Q: What does GFN1-xTB (tight binding) give for TiMoS4 (space group P-6m2) (remark: doubtful: it relaxed to a cell whose proportions differ from the given one's by over 8%)?
A: The density of states within about 0.4 eV of the Fermi energy is 0.377 states/eV per atom.

Task: estimate the PBEsol result for In2Ga3AlSb6 (space group Cm, no. 8).
Answer: theoretical band gap 0.00 eV

Q: What does r2SCAN give for a neutral vacant carbon site (site 2 of 2) in ZrTa2C3 (space group Immm, no. 71) (30-atom cell, from the pure elements)?
A: The defect formation enthalpy ΔHf is 0.71 eV.

Q: What does PET-MAD-S 1.6 (machine-learned potential) give for the (100) face of TiMoN (space group I-4m2, no. 119) (8.5 Å film)?
A: The surface energy per unit area is 2.25 J m-2.

Q: What does r2SCAN give for the (001) face of LiGaO2 (space group I41/amd, no. 141) (8.5 Å film)?
A: The theoretical band gap is 2.08 eV.
When bulk LiGaO2 (Pna21) is measured, the band gap is 5.6 eV (powder, optical band gap).

Q: What does rSCAN give for the (100) face of Hg2MgSeTe2 (space group I-4m2, no. 119) (4.6 Å film)?
A: The ionization potential is 5.70 eV.

Q: What does r2SCAN give for a neutral Mo vacancy (site 1 of 2) in W3Mo2N5 (space group Cm) (30-atom cell, from the pure elements)?
A: The defect formation enthalpy ΔHf is -1.65 eV.

Q: What does PBE give for neutral antisite nitrogen on the carbon sublattice in Na5C3N6 (space group Im-3m, no. 229) (28-atom cell)?
A: The average outward displacement of the defect's nearest neighbors is -0.053 angstrom and the maximum host-atom displacement Δr_max is 0.111 angstrom.